{"compound": "Al4CuAg2Ir", "space_group": "P3m1", "system": "uniaxial [11-20] strain of +1.6%", "method": "r2SCAN", "volume [Å³/atom]": 15.8}
{"compound": "CdBa2As2", "space_group": "Cmc2_1", "measured": "volume = 32.18 Å³/atom (150 K, diffraction)", "method": "PBEsol", "volume [Å³/atom]": 31.4}
{"compound": "Ti4Ga3", "space_group": "P6/mmm", "method": "PBEsol", "volume [Å³/atom]": 15.3}
{"compound": "GaAl4Ni", "space_group": "P4/mmm", "method": "PET-OMat-S (machine-learned potential)", "volume [Å³/atom]": 16.8}
{"compound": "BiSeI", "space_group": "Cmc21", "measured": "BiSeI (Pnma): volume = 32.34 Å³/atom (293 K, diffraction)", "method": "LDA", "volume [Å³/atom]": 32.7}
{"compound": "Pd5CuAs", "space_group": "P4/mmm", "method": "SevenNet-0 (machine-learned potential)", "volume [Å³/atom]": 15.7}
{"compound": "Nb4Ta2CN2", "space_group": "C2", "method": "PBEsol", "volume [Å³/atom]": 13.3}
{"compound": "rock-salt ZrC", "space_group": "Fm-3m", "measured": "volume = 12.98 Å³/atom (298 K, diffraction)", "method": "PBEsol", "volume [Å³/atom]": 12.7}